Computed values

Cu substituting for Pt (12-fold site) in Pt5InGe [P4/mmm] (1 in 20) was studied in SOGGA (remark: doubtful: it includes the strain energy of another functional's geometry), where its energy of substitution equals -0.09 eV. Within GGA-PBEsol, the neutral Sr vacancy (V(Sr)) in SrSnS2F [P4/nmm] (calculated in a cell of 40 atoms) (remark: doubtful) is found to have a D(E) averaged from about 0.4 eV below to about 0.4 eV above EF of 0.311 states/eV per atom. Within r²SCAN, neutral H at an interstitial site (H(i)) in MnNi6Zn [P-6m2] (calculated in a cell of 24 atoms) is found to have a max. displacement of host atoms of 0.034 angstrom. Within r²SCAN, a Ta atom occupying a vanadium lattice site (Ta(V)) in V2GaC MAX phase (dopant: Ta, 25%) is found to have a D(E) averaged from about 0.4 eV below to about 0.4 eV above EF of 0.528 states/eV per atom. Within SCAN+rVV10, the (110) surface of KNa2P [Fm-3m] (5.1 Å film) is found to have an EA of 2.00 eV. A film with its surfaces parallel to the (110) planes of Sc2CoGa (approximately 9 Å thick, with Ru on the outermost Ga sites) was studied in HSEsol, where its calculated electronic band gap equals 0.00 eV. Within HSE, the (100) surface of NbPt4Pd2 [C2/m] (8.7 Å film) is found to have a D(E) averaged from about 0.2 eV below to about 0.2 eV above EF of 0.514 states/eV per atom. Within GGA-PBEsol, the Cd3HgS4 (110) surface [Pmn21] (d_slab = 10.8 Å) is found to have a surface energy per unit area of 0.34 J m-2. A Si atom occupying a B lattice site (Si(B)) in Li2AlBS4 [I-4] (substituted fraction x = 1/8) was studied in SCAN+rVV10 (remark: doubtful: it includes the strain energy of another functional's geometry), where its energy of substitution equals 1.54 eV. Within rev-vdW-DF2, an isolated sheet of 2H-cadmium diiodide (4-layer slab) is found to have a calculated electronic band gap of 2.22 eV. When CdI2 (P-3m1) is measured, the band gap is 3.48 eV (an indirect gap, at 77 K, by optical absorption, on a single crystal). Fe5CoPdPt3 [Pmm2] was studied in r²SCAN, where its volume per atom equals 13.5 Å3/atom. Within HSE, the SrRuSi3 (100) surface [I4mm] (d_slab = 4.2 Å) is found to have a calculated electronic band gap of 0.00 eV.